First-principles data

PtNiGe2 [P21/m] | WC | N(E) within ~0.2 eV of E_F: 0.383 states/eV per atom
Ti2NbVSi8 (titanium niobium vanadium silicide) [C222, orthorhombic] | PBE | N(E) within ~0.4 eV of E_F: 0.315 states/eV per atom
Si [P63/mmc, hexagonal] | PBE | N(E) within ~0.2 eV of E_F: 0.396 states/eV per atom
intermetallic MgPt [P213, cubic] | r2SCAN | heat of formation: -0.77 eV/atom [experiment: formation enthalpy = -157 kJ/mol (give or take 0.022, at 298 K, by solution calorimetry)]
Ni3Cu2Al5 [P4/mmm], -1.5% uniaxial strain along [110] | PBE | average volume per atom: 12.5 Å³/atom
InAl2NP2 [I-4m2, tetragonal] | PET-OMat-S (machine-learned potential) | Hill-averaged shear modulus G_H: 43.82 GPa | Hill-averaged Young's modulus: 113.4 GPa | elastic stiffness c11: 164.3 GPa | elastic stiffness c12: 52.78 GPa | elastic stiffness c13: 72.14 GPa | elastic stiffness c33: 109.7 GPa
ordered Sc0.5Ga0.5N [P3m1, trigonal], +4.5% biaxial strain in the (11-20) plane, other dimensions held | LDA | E_strain: 53.33 meV atom⁻¹ | average of the two in-plane principal stresses (tension taken as positive): 13.97 GPa
PtSTe [P3m1, trigonal] | PBE+D3(BJ) | average volume per atom: 20.0 Å³/atom
Al3As2Sb [P3m1] | PBE | compression modulus: 59 GPa
orthorhombic La2Ti2O7 [Cmc21, orthorhombic], +1.5% shear strain between [001] and [100] | PBE | theoretical E_g (direct): 3.113 eV [experiment: unstrained La2Ti2O7 (monoclinic perovskite, P21): band gap = 3.8 eV]
Hg2SSe [P3m1], +2.4% biaxial strain in the (0001) plane, other dimensions held | Stillinger-Weber (force field) | lowest q = 0 optical phonon frequency ν_opt (minus sign if imaginary): 49.78 1/cm
NiAs-type MoN, -4.5% uniaxial strain along [0001] | PBE | unit cell dimension a: 2.896 Å | lattice parameter c: 5.433 Å | theoretical density: 9.253 g/cm³ | average nearest-neighbor distance: 2.154 Å | distance from nitrogen to the closest atom in its first coordination shell: 2.154 Å | distance from N to its farthest first-shell neighbor: 2.154 Å [experiment: unstrained MoN (hexagonal): density = 9.18 g/cm³ (theoretical (full) density)]